Formula; Space group; Case; measured; Theory; Remark; net magnetization [μB per atom]
Sc2Co3Ir3B4; P6/mmm; +1.12% shear strain between [1-100] and [0001]; -; PBEsol; -; 0.00
cubic Laves phase UMn₂; -; -; -; LDA; -; 0.40
SrCrFeP2; I-4m2; -; -; TPSS; -; 0.60
monoclinic Ti₂NbVO₈; P2/m, monoclinic; +0.5% (001) biaxial strain; -; PBEsol; -; 0.16
cubic CrIr₇; Fm3̄m, cubic; -; -; LDA; -; 0.10
MgPt2Ni; P4/mmm; spins ferromagnetic; -; mBEEF; -; 0.30
tetragonal Hf₂MnAu₉; P4/mmm, tetragonal; -; -; optPBE-vdW; -; 0.38
cubic perovskite strontium ferrate(IV); -; -1% (001) biaxial strain; unstrained SrFeO3 (Pm-3m): saturation moment per atom = 0.7 μB (in a saturating field, 4 K, pulsed-field magnetization along [111]); PBEsol; -; 0.69
orthorhombic Mn₅Co₆Ge; Immm, orthorhombic; +1% uniaxial strain parallel to [001]; -; PBEsol; -; 1.75
tetragonal Hf₂CrIr; P4/mmm, tetragonal; -; -; vdW-DF-C09; -; 0.23
rhombohedral CrTa₂NbN₄; R3m, rhombohedral; -; -; OFR2; -; 0.32
VPt7; Fm-3m; at 8 GPa; -; r2SCAN; doubtful; 0.22
MoMnFeZn; F-43m; -; -; r²SCAN+SOC; doubtful; 1.22
Mg4NiO5; C2/m; spins 120° spiral; -; PBEsol+U; -; 0.00
monoclinic Y₅Rh₂O₁₂; C2/m, monoclinic; external pressure of 4 GPa; -; PBEsol; doubtful: the smearing may have much effect on the result; 0.14
orthorhombic VPSe; Immm, orthorhombic; +0.75% (001) biaxial strain; -; r2SCAN; -; 0.27
trigonal Cr₄Zn₂CAs; P3̄m1, trigonal; -; -; r2SCAN; doubtful; 0.61
UPt2; Cmcm; -; -; optPBE-vdW; -; 0.50
monoclinic Ni₂Fe; P2/m, monoclinic; sheared by +1.8% between the [010] and [001] axes; unstrained Ni2Fe (alloy, Fm-3m): saturation moment per atom = 1.444 μB (2 K, SQUID); PBEsol; -; 1.28
hexagonal Mn₃Sn; P6₃/mmc, hexagonal; sheared by +2.4% between the [0001] and [11̄00] axes; -; r2SCAN; -; 2.80
Mg6MnAs2; P-62m; +1.5% uniaxial strain along [0001]; -; HSE12s; -; 0.48
monoclinic FeSO₄ (iron(II) sulphate); C2/c, monoclinic; -; -; PBEsol; -; 0.67
Na5TlFeO4; Cc; -; -; r2SCAN; -; 0.00
hexagonal FeCoPt; P6₃/mmc, hexagonal; external pressure of 6 GPa; -; mBEEF; -; 1.70